Calculated properties

- molybdenum phosphide (MoP) [P-6m2], (0001)-plane biaxial strain: +1.2%: optB88-vdW atomic volume 15.1 Å3/atom [experiment: unstrained MoP (P-6m2): volume = 14.35 Å³/atom (diffraction)]
- TiCo₂NiSi₂ [Pmc2₁], +3% strain applied along the [100] axis: GGA-PBEsol atomic volume 11.5 Å3/atom
- Na2MgCoF7 [Imma]: PBE+U atomic volume 12.7 Å3/atom
- Y2Co2Hg [P4/mbm]: GGA-PBE atomic volume 19.9 Å3/atom
- Ga₅AlN₆ [Cm], (100)-plane biaxial strain: +3%: GGA-PBE atomic volume 12.1 Å3/atom
- NaCuBr₂ [R-3m]: r²SCAN atomic volume 22.3 Å3/atom
- ordered In₀.₇₅Ga₀.₂₅Sb [P-43m]: PBE+D3 atomic volume 34.3 Å3/atom
- SrMg2Sb2 [P-3m1]: GGA-PBE atomic volume 30.6 Å3/atom [experiment: volume = 29.96 Å³/atom (diffraction)]